β-K2SO4: calculated and measured properties

### Static dielectric constant
| source | value | notes |
|---|---|---|
| DFT (r2SCAN) | 6.2 | calculated |
| expt. | 6.4 | 295 K, dielectric measurement at 2 MHz |
| expt. | 5.9 | 293 K |

### Volume
| source | value | notes |
|---|---|---|
| RPBE | 18.02 Å³/atom | calculated |
| PBE0 | 15.89 Å³/atom | calculated |
| vdW-DF3-opt2 | 15.12 Å³/atom | calculated |
| optB88-vdW | 15.28 Å³/atom | calculated |
| r2SCAN+rVV10 | 14.91 Å³/atom | calculated |
| HSEsol | 15.14 Å³/atom | calculated |
| DFT (PBE) | 16.41 Å³/atom | calculated |
| DFT (LDA) | 14.16 Å³/atom | calculated |
| DFT (r2SCAN) | 15.35 Å³/atom | calculated |
| hybrid DFT (HSE06) | 15.91 Å³/atom | calculated |
| r2SCANh | 15.28 Å³/atom | calculated |
| revPBE | 17.79 Å³/atom | calculated |
| rev-vdW-DF2 | 15.36 Å³/atom | calculated |
| DFT (PBEsol) | 15.36 Å³/atom | calculated |
| expt. | 15.50 Å³/atom | diffraction |

### Highest zone-center phonon (calculated without LO-TO splitting)
| source | value | notes |
|---|---|---|
| DFT (PBE) | 1116 cm⁻¹ | calculated |
| r2SCAN+D4 | 1168 cm⁻¹ | calculated |
| PBE0 | 1194 cm⁻¹ | calculated |
| PET-MAD, harmonic, on a structure that the potential relaxed and DFT didn't | 1143 cm⁻¹ | calculated |
| revPBE | 1101 cm⁻¹ | calculated |
| PET-OMAD, harmonic, on a structure that the potential relaxed and DFT didn't | 1136 cm⁻¹ | calculated |
| r2SCAN, harmonic | 1164 cm⁻¹ | calculated |
| BLYP | 1087 cm⁻¹ | calculated |
| DFT (LDA) | 1169 cm⁻¹ | calculated |
| rev-vdW-DF2 | 1116 cm⁻¹ | calculated |
| vdW-DF-cx | 1123 cm⁻¹ | calculated |
| DFT (r2SCAN) | 1164 cm⁻¹ | calculated |
| hybrid DFT (HSE06) | 1193 cm⁻¹ | calculated |
| vdW-DF3-opt2 | 1119 cm⁻¹ | calculated |
| expt. | 1146 cm⁻¹ | powder, Raman |

### Density
| source | value | notes |
|---|---|---|
| hybrid DFT (HSE06) | 2.6 g/cm³ | calculated |
| DFT (r2SCAN) | 2.69 g/cm³ | calculated |
| DFT (PBEsol) | 2.69 g/cm³ | calculated |
| r2SCAN+rVV10 | 2.77 g/cm³ | calculated |
| expt. | 2660 kg/m³, or 2.66 g/cm³ | 323 to 373 K |

### Shear modulus
| source | value | notes |
|---|---|---|
| MS2 | 16.4 GPa | calculated |
| DFT (PBEsol) | 15 GPa | calculated |
| PBE+D3 | 17 GPa | calculated |
| r2SCAN+D4 | 19.9 GPa | calculated |
| hybrid DFT (HSE06) | 14 GPa | calculated |
| r2SCAN+D3 | 20.9 GPa | calculated |
| vdW-DF3-opt2 | 19.6 GPa | calculated |
| r2SCAN+rVV10 | 21.5 GPa | calculated |
| DFT (LDA) | 20.8 GPa | calculated |
| PBE0 | 14 GPa | calculated |
| BEEF-vdW | 15.2 GPa | calculated |
| optB86b-vdW | 19.5 GPa | calculated |
| DFT (r2SCAN) | 18.6 GPa | calculated |
| DFT (PBE) | 12.6 GPa | calculated |
| expt. | 17.4 GPa | - |

### Young's modulus
| source | value | notes |
|---|---|---|
| vdW-DF-cx | 43.6 GPa | calculated |
| DFT (PBE) | 32.7 GPa | calculated |
| r2SCAN0 | 47.8 GPa | calculated |
| r2SCAN+rVV10 | 54.4 GPa | calculated |
| DFT (PBEsol) | 39.4 GPa | calculated |
| optB86b-vdW | 49.2 GPa | calculated |
| HSE06+D3 | 50.1 GPa | calculated |
| DFT (LDA) | 53.6 GPa | calculated |
| rev-vdW-DF2 | 47.4 GPa | calculated |
| DFT (r2SCAN) | 47.1 GPa | calculated |
| vdW-DF3-opt2 | 49.8 GPa | calculated |
| hybrid DFT (HSE06) | 36.1 GPa | calculated |
| PBE0 | 36.2 GPa | calculated |
| B3LYP | 32.2 GPa | calculated |
| expt. | 44.1 GPa | - |